fresnoite (Ba2TiSi2O8): calculated and measured properties

### C13
| source | value | notes |
|---|---|---|
| measured | 24 GPa | fresnoite, 298 K, constant electric field |
| measured | 44 GPa | fresnoite, 298 K |
| r2SCAN | 50.1 GPa | calculated |

### C66
| source | value | notes |
|---|---|---|
| measured | 59 GPa | fresnoite, 298 K, constant electric field |
| measured | 69.4 GPa | fresnoite, 298 K |
| r2SCAN | 71.5 GPa | calculated |

### Lattice constant a
| source | value | notes |
|---|---|---|
| measured | 8.542 Å | fresnoite, ceramic, 298 K, Rietveld powder XRD |
| measured | 8.527 Å | diffraction |
| measured | 8.642 Å | diffraction |
| LDA | 8.466 Å | calculated |
| PBE | 8.622 Å | calculated |
| r2SCAN | 8.554 Å | calculated |

### Bulk modulus
| source | value | notes |
|---|---|---|
| measured | 56.9 GPa | fresnoite, single crystal, 298 K, adiabatic |
| measured | 77.6 GPa | fresnoite, 298 K, adiabatic |
| r²SCAN+U | 90 GPa | calculated |
| PBEsol | 87 GPa | calculated |
| HSE06 | 88 GPa | calculated |
| r2SCAN | 90 GPa | calculated |

### Static dielectric constant
| source | value | notes |
|---|---|---|
| measured | 11 | fresnoite, tetragonal, single crystal, along c, constant stress |
| measured | 15 | fresnoite, tetragonal, single crystal, along a, constant stress |
| r2SCAN | 13.6 | calculated |
| r²SCAN+U | 13.6 | calculated |

### Shear modulus
| source | value | notes |
|---|---|---|
| measured | 43.3 GPa | fresnoite, 298 K, isotropic average |
| measured | 42.1 GPa | fresnoite, single crystal, 298 K, isotropic average |
| r²SCAN+U | 40 GPa | calculated |
| r2SCAN | 41 GPa | calculated |
| HSE06 | 37.2 GPa | calculated |
| PBEsol | 33 GPa | calculated |

### C44
| source | value | notes |
|---|---|---|
| measured | 33 GPa | fresnoite, 298 K, constant electric field |
| r2SCAN | 25.6 GPa | calculated |

### C11
| source | value | notes |
|---|---|---|
| measured | 166 GPa | fresnoite, 298 K |
| measured | 140 GPa | fresnoite, 298 K, constant electric field |
| r2SCAN | 197 GPa | calculated |

### Volume
| source | value | notes |
|---|---|---|
| measured | 14.55 Å³/atom | diffraction |
| measured | 16.17 Å³/atom | diffraction |
| MACE-MPA-0 (machine-learned potential) | 15.26 Å³/atom | calculated |
| r²SCAN+U | 14.68 Å³/atom | calculated |
| r2SCAN | 14.67 Å³/atom | calculated |
| HSE06 | 14.73 Å³/atom | calculated |
| PBE | 15.12 Å³/atom | calculated |
| rigid-ion Morse (force field) | 14.67 Å³/atom | calculated |
| PBEsol | 14.49 Å³/atom | calculated |
| LDA | 14.08 Å³/atom | calculated |
| PET-MAD-S 1.6 (machine-learned potential) | 14.7 Å³/atom | calculated |

### Density
| source | value | notes |
|---|---|---|
| measured | 4.45 g/cm³ | fresnoite, single crystal |
| measured | 4.446 g/cm³ | fresnoite, tetragonal, single crystal |
| measured | 4.43 g/cm³ | fresnoite |
| PBEsol | 4.47 g/cm³ | calculated |
| r2SCAN | 4.41 g/cm³ | calculated |
| r²SCAN+U | 4.41 g/cm³ | calculated |
| PBE | 4.261 g/cm³ | calculated |
| LDA | 4.561 g/cm³ | calculated |
| HSE06 | 4.39 g/cm³ | calculated |